DFT results

* Pt₂S₂SeTe (space group Cm, No. 8): optB88-vdW density of electronic states g(E) within roughly 0.2 eV on either side of the Fermi level 0.201 states/eV per atom
* CsCl-type AgZn, uniaxial [111] strain of +1%, laterally clamped: WC density of electronic states g(E) within roughly 0.2 eV on either side of the Fermi level 0.252 states/eV per atom, average band velocity magnitude at EF 13.99 10⁵ m/s
* VZr2N3 (space group P-3m1): DFT (PBE) (remark: doubtful) density of electronic states g(E) within roughly 0.2 eV on either side of the Fermi level 0.526 states/eV per atom
* Ca₂CuO₂Cl₂ (space group I4/mmm, No. 139): DFT (PBEsol) density of electronic states g(E) within roughly 0.2 eV on either side of the Fermi level 0.123 states/eV per atom
* W₆GaAl (space group Pm3̄, No. 200): DFT (LDA) density of electronic states g(E) within roughly 0.2 eV on either side of the Fermi level 0.404 states/eV per atom
* Cr₄ZnSiC₂ (space group P6̄m2, No. 187): DFT (PBEsol) density of electronic states g(E) within roughly 0.2 eV on either side of the Fermi level 0.682 states/eV per atom
* CSi₃ (space group R3̄m, No. 166): DFT (PBEsol) density of electronic states g(E) within roughly 0.2 eV on either side of the Fermi level 0.413 states/eV per atom, average band velocity magnitude at EF 6.851 10⁵ m/s
* RuNiGe₄ (space group R3̄m, No. 166), (112̄0) in-plane biaxial strain of +3%: DFT (PBE) density of electronic states g(E) within roughly 0.2 eV on either side of the Fermi level 0.496 states/eV per atom, ΔE vs. the undeformed cell 9.831 meV atom⁻¹, average in-plane stress (σxx + σyy)/2 (tensile > 0) 2.906 GPa
* Co3Fe (space group Pm-3m): DFT (PBEsol) density of electronic states g(E) within roughly 0.2 eV on either side of the Fermi level 1.116 states/eV per atom, near-EF spin polarization -53.71 %, Hill-averaged shear modulus GH 97.70 GPa, VRH-averaged elastic modulus E 255.5 GPa, C11 290.9 GPa, C12 186.7 GPa
* FeCo2Si (space group Fm-3m): DFT (r2SCAN) (remark: doubtful) density of electronic states g(E) within roughly 0.2 eV on either side of the Fermi level 0.188 states/eV per atom, near-EF spin polarization 50.50 %
* Ni2In-type Cu₂In: revPBE density of electronic states g(E) within roughly 0.2 eV on either side of the Fermi level 0.215 states/eV per atom
* Ga₂TeS (space group P4/mmm, No. 123), pressure: 1 GPa: revTPSS density of electronic states g(E) within roughly 0.2 eV on either side of the Fermi level 0.311 states/eV per atom, average band velocity magnitude at EF 9.541 10⁵ m/s
* PtNiSi2 (space group Pmn21), -3.6% biaxial strain in the (010) plane: DFT (PBEsol) density of electronic states g(E) within roughly 0.2 eV on either side of the Fermi level 0.283 states/eV per atom
* Li₃Ga (space group Fm3̄m, No. 225), uniaxial [111] strain of +1%, laterally clamped: rev-vdW-DF2 density of electronic states g(E) within roughly 0.2 eV on either side of the Fermi level 0.403 states/eV per atom, average band velocity magnitude at EF 8.019 10⁵ m/s
* CuAl2-type Zr₂Ni, (001) in-plane biaxial strain of +1.6%: WC density of electronic states g(E) within roughly 0.2 eV on either side of the Fermi level 1.161 states/eV per atom
* Fe2N (space group P-31m): DFT (PBEsol) density of electronic states g(E) within roughly 0.2 eV on either side of the Fermi level 1.029 states/eV per atom, near-EF spin polarization -52.20 %, max. atomic spin moment ms 1.422 Bohr magnetons [measured: Fe2N (Pbcn): ordered moment 0.06 μB (for Fe, average moment per Fe)]
* Pb₂AsVO₆ (space group Pmm2, No. 25): DFT (PBE) density of electronic states g(E) within roughly 0.2 eV on either side of the Fermi level 0.227 states/eV per atom, near-EF spin polarization 70.64 %, max. atomic spin moment ms 0.306 Bohr magnetons
* MoP (space group P6̄m2, No. 187), (101̄0) in-plane biaxial strain of -1%: vdW-DF-cx density of electronic states g(E) within roughly 0.2 eV on either side of the Fermi level 0.387 states/eV per atom, average band velocity magnitude at EF 6.253 10⁵ m/s, ΔE vs. the undeformed cell 4.488 meV atom⁻¹, average in-plane stress (σxx + σyy)/2 (tensile > 0) -4.887 GPa
* TaNbGe₂ (space group R3̄m, No. 166): DFT (LDA) density of electronic states g(E) within roughly 0.2 eV on either side of the Fermi level 0.642 states/eV per atom, average band velocity magnitude at EF 4.694 10⁵ m/s
* Mn3Sn (space group P63/mmc), spins alternating (0001) planes: AM05 density of electronic states g(E) within roughly 0.2 eV on either side of the Fermi level 0.721 states/eV per atom, max. atomic spin moment ms 1.847 Bohr magnetons, energy relative to the FM-initialized state -37.75 meV per Mn atom [measured: Mn3Sn (P63/mmc): ordered moment 3 μB (for Mn, by neutron diffraction)]
* NiFe (space group R-3m): DFT (PBEsol) density of electronic states g(E) within roughly 0.2 eV on either side of the Fermi level 0.911 states/eV per atom, average band velocity magnitude at EF 3.434 10⁵ m/s, near-EF spin polarization -45.78 %, max. atomic spin moment ms 2.379 Bohr magnetons [measured: NiFe (alloy, Fm-3m): ordered moment 2.6 μB (for Fe, neutron diffuse scattering)]
* V₂O₅ (space group Cmmm, No. 65): DFT (PBE) density of electronic states g(E) within roughly 0.2 eV on either side of the Fermi level 0.184 states/eV per atom
* NbSe₂, isolated sheet: DFT (LDA) density of electronic states g(E) within roughly 0.2 eV on either side of the Fermi level 0.683 states/eV per atom
* Sr₂PtO₂S₂ (space group Imm2, No. 44), uniaxially strained by -1% along [001]: DFT (PBEsol) (remark: doubtful) density of electronic states g(E) within roughly 0.2 eV on either side of the Fermi level 0.179 states/eV per atom